α-cristobalite GeO2 (P41212)
functional: r2SCAN meta-GGA
volume per atom: 14.7 Å3/atom
measured: GeO2 (P42/mnm): volume = 9.23 Å³/atom (diffraction)

B2 CuZr
functional: r2SCAN meta-GGA
volume per atom: 17.2 Å3/atom

rutile O2Pt
functional: DFT (PBEsol)
volume per atom: 10.9 Å3/atom

tetragonal SiTa (I-4m2)
functional: DFT (PBEsol)
volume per atom: 16.4 Å3/atom

LiInTe2 (R-3m)
functional: MACE-MPA-0 (machine-learned potential)
volume per atom: 27.6 Å3/atom

LiFeS2O8 (C2/m)
functional: PET-OMat-S (machine-learned potential)
volume per atom: 12.2 Å3/atom

monoclinic Ir2NiPd3Si3 (Pm)
functional: vdW-DF-C09
volume per atom: 13.6 Å3/atom

tetragonal CSi2 (I-4m2)
functional: DFT (PBEsol)
volume per atom: 12.9 Å3/atom